In the lab, NaI (NaCl structure, Fm-3m) shows a thermal conductivity of 1.33 W/(m K) (298 K).
Task: estimate the Boltzmann equation in r2SCAN+rVV10 result for NaI (space group P63/mmc) (temperature: 300).
Answer: direction-averaged lattice thermal conductivity κ_L at room temperature from dispersion-corrected r2SCAN 1.26 W m-1 K-1

In experiments on CaMg2Sb2 (P-3m1), the thermal conductivity is 4.55 W/(m K) (polycrystal, 295 K, laser flash).
Task: estimate the Boltzmann equation in r2SCAN+rVV10 result for trigonal calcium magnesium antimonide CaMg2Sb2 (space group #164).
Answer: direction-averaged lattice thermal conductivity κ_L at room temperature from dispersion-corrected r2SCAN 5.89 W m-1 K-1

Q: What does Boltzmann equation in r2SCAN+rVV10 give for Sr3Bi2Te2S4 (space group R-3m)?
A: The direction-averaged lattice thermal conductivity κ_L at room temperature from dispersion-corrected r2SCAN is 2.28 W m-1 K-1.

Measurements on Bi2Te3 (hexagonal layered, R-3m) find a thermal conductivity of 2 W/(m K).
Task: estimate the Boltzmann equation in r2SCAN+rVV10 result for Bi2Te3 (space group C2/m) (temperature: 300).
Answer: direction-averaged lattice thermal conductivity κ_L at room temperature from dispersion-corrected r2SCAN 1.15 W m-1 K-1

Task: estimate the Boltzmann equation in r2SCAN+rVV10 result for tetragonal rubidium magnesium bismuth telluride RbMg2BiTe (space group #107) (temperature: 300).
Answer: direction-averaged lattice thermal conductivity κ_L at room temperature from dispersion-corrected r2SCAN 1.49 W m-1 K-1

Task: estimate the Boltzmann equation in r2SCAN+rVV10 result for Na4CdP2 (space group R-3m).
Answer: direction-averaged lattice thermal conductivity κ_L at room temperature from dispersion-corrected r2SCAN 2.49 W m-1 K-1, minimum principal component of κ_ph(300 K) from the BTE at the r²SCAN level 2.30 W m-1 K-1, coherence fraction κ_C/(κ_P + κ_C) at room temperature from r2SCAN BTE calculations 8 %, mean ratio of phonon line width to phonon frequency at room temperature (DFT-BTE, r2SCAN) 3.6 % and κ_L,max/κ_L,min at room temperature (r2SCAN, BTE) 1.12

Task: estimate the Boltzmann equation in r2SCAN+rVV10 result for RaSrAs2 (space group P-62m) (temperature: 300).
Answer: direction-averaged lattice thermal conductivity κ_L at room temperature from dispersion-corrected r2SCAN 1.79 W m-1 K-1

Q: What does Boltzmann equation in r2SCAN+rVV10 give for orthorhombic Ba2OBr2 (space group #72) (temperature: 300)?
A: The direction-averaged lattice thermal conductivity κ_L at room temperature from dispersion-corrected r2SCAN is 1.16 W m-1 K-1, the minimum principal component of κ_ph(300 K) from the BTE at the r²SCAN level is 0.74 W m-1 K-1, the κ_L,max/κ_L,min at room temperature (r2SCAN, BTE) is 2.38, the mean ratio of phonon line width to phonon frequency at room temperature (DFT-BTE, r2SCAN) is 3.4 % and the coherence fraction κ_C/(κ_P + κ_C) at room temperature from r2SCAN BTE calculations is 12 %.